DFT results

trigonal Mo1 O9 W2 [No. 164], +1% equibiaxial strain in (0001)
functional: PET-OMat-S (machine-learned potential)
energy relative to the unstrained cell: 2.611 meV/atom
mean in-plane stress, positive in tension: 2.973 GPa

ZnP2O6 [C2/c], +2.25% shear strain between [001] and [010]
functional: DFT (PBE)
mean distance to the nearest neighbour: 1.584 Å
shortest distance from P to its first shell of neighbours: 1.493 Å
longest distance from P to its first shell of neighbours: 1.617 Å

wurtzite ZnSe [P63mc], +3% biaxial strain in the (0001) plane
functional: PET-OMAD-S+D3(BJ) (machine-learned potential)
volume: 22.6 Å³/atom
experimental value: unstrained ZnSe (P63mc): volume = 22.39 Å³/atom (diffraction)

CoPtAl2 [P4/mmm], on the lattice of CoNiAl2
functional: DFT (PBE)
mean distance to the nearest neighbour: 2.492 Å
mean distance from the Pt site to its 8 nearest neighbours: 2.492 Å

monoclinic As1 Nb3 P2 [No. 8], +4.5% equibiaxial strain in (001)
functional: DFT (PBEsol)
density of states within about 0.4 eV of the Fermi level: 0.308 states/eV per atom
energy relative to the unstrained cell: 57.91 meV/atom
mean in-plane stress, positive in tension: 12.60 GPa

rhombohedral Al1 P1 Se3 [No. 148]
functional: vdW-DF-cx
remark: doubtful: it includes the strain energy of another functional's geometry
energy of formation: -0.36 eV/atom

orthorhombic Mg3 O7 Ti2 [No. 36]
functional: PET-MAD-S 1.6 (machine-learned potential)
volume: 10.1 Å³/atom

tetragonal Fe3 Ni2 [No. 123], +2% biaxial strain in (001), no Poisson relaxation
functional: EAM (force field)
remark: doubtful: it relaxed to a cell whose proportions differ from the given one's by over 8%
energy relative to the unstrained cell: 10.44 meV/atom
mean in-plane stress, positive in tension: 6.777 GPa

monoclinic O4 Si1 Sn1 [No. 4]
functional: DFT (PBE)
mean electron mass: 0.59 m_e

orthorhombic Nb1 O6 Pb1 Sn1 Zr1 [No. 44], -1.5% uniaxial strain parallel to [100]
functional: optB88-vdW
density of states within about 0.2 eV of the Fermi level: 0.238 states/eV per atom

rhombohedral Ga1 In1 La2 O6 [No. 148]
functional: r2SCAN meta-GGA
calculated band gap: 4.03 eV

monoclinic Ge3 O8 Sn5 [No. 8], at p = 1 GPa
functional: rev-vdW-DF2
volume: 16.2 Å³/atom

B2 MnNi [No. 221]
functional: DFT (PBEsol)
elastic constant C12: 166.0 GPa
elastic constant C44: 117.5 GPa
largest spin moment on one atom: 3.428 μB
Poisson's ratio (Hill average): 0.368

trigonal As1 Ga1 In3 N3 [No. 156], +1% equibiaxial strain in (11-20)
functional: GFN1-xTB (tight binding)
remark: without LO-TO splitting
top optical phonon: 443 cm-1

alpha-anhydrous beryllium sulfate, -2% uniaxial strain parallel to [110]
functional: DFT (PBEsol)
energy relative to the unstrained cell: 1.177 meV/atom
uniaxial stress, positive in tension: -1.063 GPa

trigonal Cu3 Fe3 S1 Se5 [No. 156], +1% equibiaxial strain in (0001)
functional: rev-vdW-DF2
lattice constant a: 3.864 Å
lattice constant c: 17.96 Å
density: 5.614 g/cm³
mean distance to the nearest neighbour: 2.341 Å
shortest distance from Se to its first shell of neighbours: 2.343 Å
longest distance from Se to its first shell of neighbours: 2.556 Å

trigonal Ge3 S2 Se1 [No. 164]
functional: PET-MAD-S 1.6 (machine-learned potential)
energy of formation: -0.16 eV/atom

rhombohedral Ba3 Co1 Cr1 O6 [No. 167]
functional: r2SCAN meta-GGA
net moment: 0.27 μB/atom

Ga2PSb [P-4m2]
functional: PET-OMAD-S (machine-learned potential)
elastic constant C44: 43.67 GPa
Poisson's ratio (Hill average): 0.264
Vickers hardness (empirical estimate): 5.159 GPa
longitudinal speed of sound in a polycrystal: 4.595 km/s
transverse speed of sound in a polycrystal: 2.600 km/s
elastic Debye temperature: 298.5 K

tetragonal Al2 As2 Ga1 P1 [No. 119], at p = 2 GPa
functional: PBE+D3
hole mass (harmonic mean over directions): 0.228 m_e

tetragonal K1 Mn1 Sb1 [No. 129]
functional: PBE+U
largest spin moment on one atom: 4.494 μB
experimental value: ordered moment = 4.1 μB (powder, for Mn, 11 K, neutron diffraction)

Mo1 S2 Se2 W1, 2D form
functional: r2SCAN+rVV10
remark: doubtful
ionization energy: 5.57 eV

cubic perovskite magnesium titanium trioxide
functional: SevenNet-l3i5 (machine-learned potential)
volume: 11.3 Å³/atom
experimental value: MgTiO3 (R-3): volume = 10.26 Å³/atom (diffraction)

rhombohedral Co1 Cr2 Fe1 O6 [No. 146], +1% equibiaxial strain in (11-20)
functional: PBE0
largest spin moment on one atom: 4.026 μB